First-principles data

O3-NaScO2 (space group R-3m), +1% biaxial strain in the (0001) plane; DFT-r2SCAN; volume 11.9 A^3/atom; vs measured: unstrained NaScO2 (R-3m): volume = 11.77 Å³/atom (diffraction)
half-Heusler TiPdGe; optB88-vdW; volume 17.8 A^3/atom; vs measured: TiPdGe (P-62m): volume = 15.52 Å³/atom (293 K, diffraction)
L10 NbIr; DFT-PBEsol; volume 15.6 A^3/atom; vs measured: volume = 15.67 Å³/atom (diffraction)
GaAl2P3 (space group I-4m2); GFN1-xTB (tight binding); volume 21.8 A^3/atom
zinc-blende ZnS, (001)-plane biaxial strain: +2.4%; DFT-PBE; volume 20.5 A^3/atom; vs measured: unstrained ZnS (F-43m): volume = 19.09 Å³/atom (diffraction)
Ta2ZrC3 (space group I4/mmm); optB88-vdW; volume 11.8 A^3/atom
CdZn<sub>2</sub>O<sub>3</sub> (space group I-4m2); PET-OMAD-S (machine-learned potential); volume 13.1 A^3/atom
HfWC (space group P3m1); PET-OMat-S (machine-learned potential); volume 14.1 A^3/atom
NbTaW2 (space group Cmm2); DFT-r2SCAN; volume 16.8 A^3/atom
stishovite (SiO2) (space group P42/mnm); PET-OMAD-S (machine-learned potential); volume 7.9 A^3/atom; vs measured: volume = 7.75 Å³/atom (diffraction)
C15 CaNi<sub>2</sub>; DFT-PBEsol; volume 14.7 A^3/atom
fcc silver, (001)-plane biaxial strain: -1.5%; SevenNet-l3i5 (machine-learned potential); volume 17.9 A^3/atom; vs measured: unstrained Ag (Fm-3m): volume = 17.06 Å³/atom (diffraction)
diamond cubic Si (space group Fd-3m), at 1.5 GPa; SCC-DFTB (tight binding); volume 20.0 A^3/atom; vs measured: Si (Fd-3m) at ambient pressure: volume = 20.02 Å³/atom (diffraction)
zinc-blende gallium arsenide, under 1 GPa pressure; DFT-PBE; volume 23.6 A^3/atom; vs measured: GaAs (F-43m) at ambient pressure: volume = 22.59 Å³/atom (diffraction)
m-zirconia, under 12 GPa pressure; PET-OMAD-S (machine-learned potential); volume 10.7 A^3/atom; vs measured: ZrO2 (P21/c) at ambient pressure: volume = 11.74 Å³/atom (diffraction)
MoTiN<sub>2</sub> (space group R3m); DFT-PBEsol; volume 11.7 A^3/atom
calcium disilicide (space group I4/mmm); DFT-PBEsol; volume 22.1 A^3/atom; vs measured: CaSi2 (P-3m1): volume = 22.25 Å³/atom (diffraction)
zinc-blende gallium phosphide (space group F-43m), under 8 GPa pressure; MS2; volume 19.2 A^3/atom; vs measured: GaP (F-43m) at ambient pressure: volume = 20.24 Å³/atom (diffraction)
TiRh<sub>3</sub> (space group Pm-3m); LAK; volume 14.6 A^3/atom; vs measured: volume = 13.96 Å³/atom (diffraction)
hexagonal tantalum diboride; PET-OMat-S (machine-learned potential); volume 9.2 A^3/atom; vs measured: volume = 8.90 Å³/atom (diffraction)
rock-salt titanium nitride (space group Fm-3m); DFT-r2SCAN; volume 9.5 A^3/atom; vs measured: volume = 9.51 Å³/atom (diffraction)
osmium ditelluride (space group Pa-3); MS2; volume 21.6 A^3/atom; vs measured: volume = 21.81 Å³/atom (diffraction)
InAl<sub>2</sub>P<sub>3</sub> (space group I-4m2); GFN1-xTB (tight binding); volume 23.1 A^3/atom
hafnium disulfide (space group P2<sub>1</sub>/c); PET-OMAD-S (machine-learned potential); volume 19.4 A^3/atom
BaCd<sub>2</sub>P<sub>2</sub> (space group P-3m1); PET-OMat-S+D3(BJ) (machine-learned potential); volume 25.1 A^3/atom
TaRuCN (space group P3m1); BLYP (remark: doubtful: this method may have relaxed the cell to another structure than the given one); volume 13.1 A^3/atom
hexagonal close-packed yttrium, (0001)-plane biaxial strain: +1.5%; AM05; volume 32.3 A^3/atom; vs measured: unstrained Y (P63/mmc): volume = 33.01 Å³/atom (diffraction)
chalcopyrite ZnSnAs2 (space group I-42d); DFT-PBE; volume 26.3 A^3/atom; vs measured: volume = 25.04 Å³/atom (diffraction)
CaZn<sub>5</sub> (space group P6/mmm); PET-OMat-S (machine-learned potential); volume 17.9 A^3/atom
Ga<sub>2</sub>AlN<sub>3</sub> (space group I-4m2); DFT (LDA); volume 10.8 A^3/atom
NaNCO (space group R3m), (0001)-plane biaxial strain: +0.5%; PET-MAD-S 1.6 (machine-learned potential); volume 14.0 A^3/atom; vs measured: unstrained NaNCO (R3m): volume = 13.93 Å³/atom (diffraction)
vacancy-ordered double perovskite cesium hexachlorostannate; PET-OMAD-S (machine-learned potential); volume 30.8 A^3/atom; vs measured: volume = 30.78 Å³/atom (diffraction)